When KI (Fm-3m) is measured, the band gap is 6.0 eV (rocksalt).
Q: What does GW (G0W0@PBE) give for B1 potassium iodide?
A: The computed energy gap is 6.05 eV.

In experiments on Sr (fcc, Fm-3m), the resistivity is 13.4 μΩ cm (293 K).
Q: What does r²SCAN give for hcp strontium?
A: The intrinsic resistivity at 300 K is 11.9 μΩ-cm.

In the lab, YRh3B (Pm-3m) shows a = 4.165 Å (300 K, powder X-ray diffraction).
Task: estimate the GGA-PBEsol result for perovskite-type YRh3B [Pm-3m].
Answer: volumetric mass density 9.493 g/cc, avg. NN distance rNN 2.247 Å, lattice parameter a 4.149 Å and average distance from the Y site to its 12 nearest neighbors 2.934 Å

Q: What does r²SCAN give for orthorhombic TiMo3 [Cmmm, orthorhombic]?
A: The bulk modulus is 225 GPa.

In the lab, ZnO (P63mc) shows a volume of 11.90 Å³/atom (293 K, diffraction).
Q: What does r²SCAN give for B3 zinc oxide?
A: The V/N is 11.9 Å^3/atom.

Task: estimate the WC result for B2 ZrRu [Pm-3m, cubic].
Answer: density of states within about 0.2 eV of the Fermi energy 0.301 states/eV per atom and average band velocity magnitude at EF 6.241 10⁵ m/s

Q: What does GGA-PBEsol give for hexagonal Ta2MoN3 [P-6m2, hexagonal]?
A: The second-order elastic constant C33 is 760.1 GPa, the second-order elastic constant C44 is 170.2 GPa, the ν_VRH is 0.263, the longitudinal acoustic velocity (polycrystalline average) is 6.935 km s⁻¹, the shear sound speed (polycrystalline) is 3.932 km s⁻¹ and the Debye temperature (elastic) is 595.8 K.

Experiment gives Li3Sb (β, Fm-3m) at ambient pressure a density of 3.29 g/cm³. Experiment gives Li3Sb (β, cubic, Fm-3m) at ambient pressure a = 6.56 Å.
Q: What does r²SCAN give for cubic lithium antimonide (at 1.5 GPa)?
A: The lattice parameter a is 6.449 Å, the volumetric mass density is 3.530 g/cc, the avg. NN distance rNN is 2.793 Å, the shortest Li nearest-neighbour distance is 2.793 Å, the longest Li–neighbour distance in the first coordination sphere is 2.793 Å and the ΔV/V0 is -3.731 %.

Q: What does r²SCAN give for tetragonal Hg2TeS [P-4m2, tetragonal]?
A: The enthalpy of mixing ΔH_mix from the F-43m end members HgTe and HgS is 31.55 meV atom⁻¹.

Task: estimate the PET-OMAD-S (machine-learned potential) result for cubic Mg4Ag3Au [Im-3m, cubic].
Answer: Voigt–Reuss–Hill shear modulus 29.00 GPa, polycrystalline Young's modulus (Hill) 76.66 GPa, maximum zone-centre vibrational frequency of the computational cell 258.3 cm⁻¹, enthalpy of mixing ΔH_mix from the Pm-3m end members MgAg and MgAu -4.485 meV atom⁻¹ and ν_VRH 0.322

Measurements on SnO2 (P42/mnm) find a Young's modulus of 233 GPa. Measurements on SnO2 (rutile, P42/mnm) find a shear modulus of 101.8 GPa.
Q: What does GGA-PBEsol give for SnO2 [I-42d]?
A: The Voigt–Reuss–Hill shear modulus is 5.44 GPa, the polycrystalline Young's modulus (Hill) is 14.33 GPa, the second-order elastic constant C11 is 34.61 GPa, the second-order elastic constant C12 is 1.66 GPa and the second-order elastic constant C13 is 10.60 GPa.

Q: What does HSE06@PBE give for cubic mercuric fluoride [Fm-3m, cubic] (-2.4% [111] uniaxial strain, lateral dimensions fixed)?
A: The computed smallest direct gap is 2.883 eV.